Computed values

## black orthorhombic cesium lead iodide, (010)-oriented surface, slab thickness = 7.3 Å
HSEsol results
calculated bandgap: 3.46 eV

## calcium zirconate (CaZrO₃) [I4/mcm]
HSE03 results
calculated bandgap: 5.09 eV

## Nb2AlC MAX phase [P63/mmc], (10-10) surface, 13.5 Å film
r²SCAN results
calculated bandgap: 0.00 eV
measured: bulk Nb2AlC (P63/mmc): band gap 0 eV (a metal, no gap)

## 2H-copper indium oxide, (112̄0)-oriented surface, slab thickness = 6.7 Å
LDA+U results
calculated bandgap: 0.44 eV

## Nb2O5 [P21/m], sheet, 2 layers
PBE+D3(BJ) results
calculated bandgap: 2.78 eV
measured: bulk Nb2O5 (amorphous): band gap 3.4 eV

## zirconia (ZrO₂), (010) surface slab, approximately 10 Å thick, with Se on the outermost O sites
r²SCAN results
calculated bandgap: 2.18 eV

## Hg₂MgS₂Se [I4̄m2], (100)-oriented surface, slab thickness = 6.3 Å
HSE03 results
calculated bandgap: 1.71 eV

## InGaAlAs3 [P3m1]
PBEsol results
remark: doubtful: the gap is so narrow that the bands may be crossed or inverted
calculated bandgap: 0.14 eV

## δ′-niobium nitride
LDA results
calculated bandgap: 0.00 eV
measured: NbN (phase not stated): band gap 0 eV (a metal, no gap)

## Ge₅SSe₂Te₂ [R3m], (112̄0)-oriented surface, slab thickness = 6.0 Å
WC results
calculated bandgap: 0.54 eV

## NaLiTaNbO₆ [C2]
PBE results
calculated bandgap: 3.85 eV

## Ni₂MnIn [Fm3̄m]
PBEsol results
calculated bandgap: 0.00 eV

## LiBGeO₄ [I4̄]
HSE06 results
calculated bandgap: 6.67 eV

## chalcopyrite magnesium silicon arsenide, (110)-oriented surface, slab thickness = 6.3 Å
HSE06@PBE results
calculated bandgap: 0.94 eV
measured: bulk MgSiAs2 (I-42d): optical gap 1.83 eV (at an unstated temperature)

## Ga2AlAs3 [P3m1], (11-20) surface, 4.0 Å film
PBE+D3 results
calculated bandgap: 1.67 eV

## rock-salt lithium fluoride
GW (G0W0@PBE) results
calculated bandgap: 13.23 eV
measured: band gap 13.7 eV (single crystal, direct)